Task: estimate the DFT (r2SCAN) result for Cr₂Be (I4/mcm, No. 140).
Answer: bulk modulus 88 GPa

Task: estimate the DFT (r2SCAN) result for jacutingaite (HgPt₂Se₃).
Answer: bulk modulus 62 GPa

Q: What does r²SCAN+U give for CuMn₃F₈ (C2/m, No. 12)?
A: The bulk modulus is 62 GPa.

Q: What does DFT (r2SCAN) give for Rb8Ba6Lu6PdTe7O42 (R-3)?
A: The bulk modulus is 134 GPa.

Q: What does r²SCAN+U give for Cu₃V₂O₈ (R3̄m, No. 166)?
A: The bulk modulus is 124 GPa.
Measurements on Cu3V2O8 (P-1) find a bulk modulus of 52 GPa (high-pressure synchrotron X-ray diffraction).

Task: estimate the r²SCAN+U result for Fe₅O₈ (P1̄, No. 2).
Answer: bulk modulus 179 GPa

Q: What does r²SCAN+U+rVV10 give for CuCoVO4 (Imma)?
A: The bulk modulus is 156 GPa.

Task: estimate the DFT (r2SCAN) result for TiNbMn₄SnSb (P4/mmm, No. 123).
Answer: bulk modulus 106 GPa

Task: estimate the DFT (r2SCAN) result for KCuMoO₄(OH) (Pnma, No. 62).
Answer: bulk modulus 40 GPa

Task: estimate the r²SCAN+U result for Co₃(AsO₄)₂ (R3̄m, No. 166).
Answer: bulk modulus 152 GPa

Q: What does DFT (PBEsol) give for SrCoN (Pbcm, No. 57)?
A: The bulk modulus is 70 GPa.

Task: estimate the DFT (r2SCAN) result for Na4Li7Cu3SiTe9 (C2221).
Answer: bulk modulus 29 GPa

Q: What does DFT (r2SCAN) give for Mg₃MoN₄ (P1̄, No. 2)?
A: The bulk modulus is 146 GPa.

Q: What does DFT (r2SCAN) give for Mg₅Ni₃O₈ (I4/mmm, No. 139)?
A: The bulk modulus is 180 GPa.

Task: estimate the DFT (r2SCAN) result for CoPdGa₃ (P3m1, No. 156).
Answer: bulk modulus 144 GPa

Task: estimate the r²SCAN+rVV10 result for CdSn2As2 (I41/amd).
Answer: bulk modulus 53 GPa

Task: estimate the r²SCAN+U result for BaV₆O₁₆ (P1̄, No. 2).
Answer: bulk modulus 43 GPa

Q: What does DFT (r2SCAN) give for Na₂LiMnAs₂ (Ibam, No. 72)?
A: The bulk modulus is 35 GPa.

Q: What does DFT (r2SCAN) give for ScTa2Mo2Co10Zn5 (I4/mmm)?
A: The bulk modulus is 174 GPa.

Task: estimate the DFT (r2SCAN) result for Cs₃AgO (P6₃/mmc, No. 194).
Answer: bulk modulus 8 GPa

Task: estimate the DFT (r2SCAN) result for Mn2Pd5Au5 (C2/m).
Answer: bulk modulus 159 GPa

Q: What does r²SCAN+rVV10 give for CdTe₂ (Pa3̄, No. 205)?
A: The bulk modulus is 47 GPa.

Task: estimate the DFT (r2SCAN) result for Li₈Nb₈WMo₉B₅₄ (P31m, No. 157).
Answer: bulk modulus 262 GPa

Task: estimate the DFT (r2SCAN) result for Co3Se4 (C2/m).
Answer: bulk modulus 84 GPa

Q: What does DFT (r2SCAN) give for CoAl₃O₆ (Pc, No. 7)?
A: The bulk modulus is 260 GPa.

Task: estimate the r²SCAN+U result for MnFeGa₂Rh₄O₁₂ (Pmm2, No. 25).
Answer: bulk modulus 218 GPa

Task: estimate the DFT (r2SCAN) result for AcCuO₃ (Pm3̄m, No. 221).
Answer: bulk modulus 184 GPa

Task: estimate the DFT (r2SCAN) result for ScTiO₃ (R3̄, No. 148).
Answer: bulk modulus 202 GPa

Task: estimate the DFT (r2SCAN) result for Mn₄ZnGa₃ (P4/mmm, No. 123).
Answer: bulk modulus 93 GPa

Q: What does DFT (r2SCAN) give for C14 Laves phase TaFe₂?
A: The bulk modulus is 194 GPa.

Task: estimate the DFT (r2SCAN) result for Zr₈NbPb₃C₆ (P6₃/mcm, No. 193).
Answer: bulk modulus 147 GPa

Task: estimate the DFT (r2SCAN) result for CsRe₄O₁₂ (Im3̄m, No. 229).
Answer: bulk modulus 245 GPa